{"formula": "MnP-type NiSi", "sg": "Pnma", "case": "+0.75% uniaxial strain along [010]", "measured": "unstrained NiSi (Pnma): band gap = 0 eV (a metal, no gap)", "xc": "HSE06", "theoretical band-gap energy [eV]": 0.00}
{"formula": "tetragonal Pt2Si", "case": "-1% uniaxial strain along [001]", "xc": "r2SCAN", "remark": "without LO-TO splitting", "highest optical phonon frequency at Γ [cm^-1]": 336}